First-principles data

LDA gives Cu [#225] a volume of 11.0 Å^3/atom. In experiments on it, the volume is 11.81 Å³/atom (diffraction).

MACE-MPA-0+D3(BJ) (machine-learned potential) predicts that CS2 [#62] (under 1.5 GPa pressure) (remark: doubtful: it relaxed to a cell whose proportions differ from the given one's by over 8%) has a volume of 22.7 Å^3/atom.

PBEsol predicts that GaAlNi3V [#99] has a volume of 11.7 Å^3/atom.

SevenNet-l3i5 (machine-learned potential) predicts that LiNaGeTeO6 [#146] has a volume of 12.3 Å^3/atom.